{"compound": "B6NP5", "space_group": "Pmm2, no. 25", "method": "WC", "remark": "doubtful: it includes the strain energy of another functional's geometry", "formation energy per atom [eV atom⁻¹]": -0.4}
{"compound": "tin zinc oxide Sn3ZnO4", "space_group": "Amm2, no. 38", "method": "r2SCAN+rVV10", "formation energy per atom [eV atom⁻¹]": -1.4}
{"compound": "Ge3SnS2Se2", "space_group": "Pmm2", "method": "MS2", "remark": "doubtful: it includes the strain energy of another functional's geometry", "formation energy per atom [eV atom⁻¹]": -0.2}
{"compound": "cesium rhenium fluoride CsReF6", "space_group": "R-3, no. 148", "method": "SevenNet-l3i5 (machine-learned potential)", "formation energy per atom [eV atom⁻¹]": -2.5}
{"compound": "trigonal BaSi2", "method": "RPA@r2SCAN", "formation energy per atom [eV atom⁻¹]": -0.4, "experiment": "BaSi2 (Pnma): formation enthalpy = -140 kJ/mol, or -0.484 eV/atom (powder, Knudsen effusion vapour pressures)"}
{"compound": "barium iridium tin oxide BaIrSnO6", "space_group": "P312, no. 149", "method": "HSE06", "remark": "doubtful: it includes the strain energy of another functional's geometry", "formation energy per atom [eV atom⁻¹]": -1.5}
{"compound": "calcium zinc oxide Ca2ZnO3", "space_group": "P-3m1, no. 164", "method": "PBEsol+D3(BJ)", "formation energy per atom [eV atom⁻¹]": -2.5}
{"compound": "praseodymium vanadium oxide PrVO3", "space_group": "Pm-3m, no. 221", "method": "PBEsol", "formation energy per atom [eV atom⁻¹]": -3.0}
{"compound": "Mg5Pd4Pt intermetallic", "space_group": "P4/mmm, no. 123", "method": "TPSS", "remark": "doubtful: it includes the strain energy of another functional's geometry", "formation energy per atom [eV atom⁻¹]": -0.7}
{"compound": "YNi4Cd intermetallic", "space_group": "F-43m, no. 216", "method": "PET-OMat-S (machine-learned potential)", "formation energy per atom [eV atom⁻¹]": -0.3}
{"compound": "Cd3CaO4", "space_group": "Cmmm", "method": "HSE06", "remark": "doubtful: it includes the strain energy of another functional's geometry", "formation energy per atom [eV atom⁻¹]": -1.6}
{"compound": "Fe2Pt3Ni2 intermetallic", "space_group": "Cm, no. 8", "method": "MACE-MPA-0 (machine-learned potential)", "formation energy per atom [eV atom⁻¹]": -0.1}
{"compound": "hafnium zirconium nitride Hf3ZrN4", "space_group": "Pm-3m, no. 221", "method": "PET-MAD-S 1.6 (machine-learned potential)", "formation energy per atom [eV atom⁻¹]": -1.9}
{"compound": "potassium mercury fluoride K2HgF6", "space_group": "Fm-3m, no. 225", "method": "PET-MAD-S 1.6 (machine-learned potential)", "formation energy per atom [eV atom⁻¹]": -2.0}
{"compound": "Mo3WS4Se2Te2", "space_group": "P3m1, no. 156", "system": "4% unlike-species pairs, P3m1 ordering", "method": "mBEEF", "remark": "doubtful: it includes the strain energy of another functional's geometry", "formation energy per atom [eV atom⁻¹]": -0.6}
{"compound": "tin copper oxide SnCuO2", "space_group": "P2_1/m, no. 11", "method": "r2SCAN", "formation energy per atom [eV atom⁻¹]": -1.0}